We ran r2SCAN+D3(BJ) on Ca4Cl3FAt4 (I-42m, no. 121) and found that its hole effective mass mh* harmonically averaged over directions is 1.834 m0 and its ω_max(Γ) of the simulation cell is 293.1 cm-1.
We ran DFT (LDA) on cinnabar (HgS) (P3221) and found that its calculated energy gap is 0.91 eV. Measurements on it find a band gap of 2.0 eV.
We ran HSE12s on CsKNb2O6 (R3m, no. 160) and found that its calculated minimum direct band gap is 4.431 eV.
We ran vdW-DF3-opt2 on Ca4SiGeO8 (F222) and found that its effective mass of electrons is 0.44 m0.
We ran DFT-r2SCAN on Tl2SnSTe2 (P3m1, no. 156) and found that its formation energy per atom is -0.27 eV atom⁻¹.
We ran DFT-PBEsol on In3AlAs2Sb2 (P3m1, no. 156) and found that its bulk modulus is 50 GPa.
When InVO4 (I41/a) (on the lattice of ScVO4) is calculated with DFT-HSE06, the calculated minimum direct band gap is 3.416 eV.
We ran PET-OMAD-S (machine-learned potential) on Cs4KH5 (R-3m, no. 166) and found that its Hill shear modulus is 7.20 GPa, its Young's modulus E in the Hill approximation is 17.28 GPa, its stiffness matrix element C11 is 18.83 GPa, its stiffness matrix element C12 is 4.40 GPa, its stiffness matrix element C13 is 5.93 GPa and its stiffness matrix element C33 is 16.31 GPa.
We ran DFT-r2SCAN on orthorhombic platinum monosilicide (Pnma, no. 62) (uniaxial strain ∥ [001]: +2%) and found that its length of lattice vector a is 5.589 Å, its b-axis length is 3.583 Å, its c is 6.062 Å, its D_calc is 12.21 g/cm^3, its mean nearest-neighbor separation is 2.419 Å and its minimum distance from Si to its nearest neighbors is 2.419 Å. When PtSi (oP8, Pnma) is measured, a = 5.93 Å (on the paper's own axes). When unstrained PtSi (orthorhombic, Pnma) is measured, the density is 12.4 g/cm³ (298 K).
When Pt5Ni (Amm2) is calculated with EAM (force field), the cell volume per atom is 14.4 Å^3/atom.
When Zn3STe2 (Cmc2_1, no. 36) is calculated with PBEsol+D3(BJ), the effective mass of electrons is 0.11 m0.
When NiAs-type MgSe (P63/mmc) is calculated with DFT-HSE06 (remark: doubtful: it includes the strain energy of another functional's geometry), the E − EZB is 19.08 meV/atom.
We ran DFT-HSE06 on Ni4GaAl3 (P4/mmm, no. 123) and found that its density of states N(E) averaged over approximately EF ± 0.2 eV is 0.299 states/eV per atom.
We ran DFT-r2SCAN on YBS3 (C2/m, no. 12) ((001) in-plane biaxial strain of +2.25%, no out-of-plane cell relaxation) and found that its frequency of the lowest Γ-point optical mode (negative values denote imaginary frequencies) is 97.96 cm-1.
When TiAuGa (F-43m, no. 216) (-3.6% (001) biaxial strain) is calculated with DFT-HSE06, the calculated energy gap is 0.86 eV.
We ran DFT-HSE06 on YRuAl2 (Cmcm) and found that its calculated energy gap is 0.00 eV.